CrVAs2Cl2 (space group P-6m2), with the lattice vectors of CrTaAs2Cl2 / DFT-LDA / total magnetic moment per atom 0.1 μB per atom
CoIr2Si6 (space group P-3m1), +1% uniaxial strain along [1-100] / vdW-DF / density of states N(E) averaged over approximately EF ± 0.2 eV 0.334 states/eV per atom
WTaSTe3 (space group P3m1), at 4 GPa / vdW-DF-C09 / volume per atom 22 A^3/atom
Ti3C2Si MAX phase, ε_biax = +1.6% in the (0001) plane / GGA-PBE / length of lattice vector a 3.123 angstrom / c 17.57 angstrom / volumetric mass density 4.377 g cm⁻³ / average nearest-neighbour interatomic distance 2.226 angstrom / distance from silicon to the closest atom in its first coordination shell 2.712 angstrom / longest Si bond length in the first coordination shell 2.712 angstrom [lab value: unstrained Ti3C2Si (P63/mmc): a = 3.065, c = 17.67 Å (powder, XRD), density = 4.53 g/cm³ (ceramic)]